HSE06 run on Na3ClBr2 (space group P-3m1) finished: cell volume per atom = 25.4 Å^3/atom
PET-OMat-S (machine-learned potential) run on AlAs finished: cell volume per atom = 23.6 Å^3/atom [measured: volume 22.67 Å³/atom (diffraction)]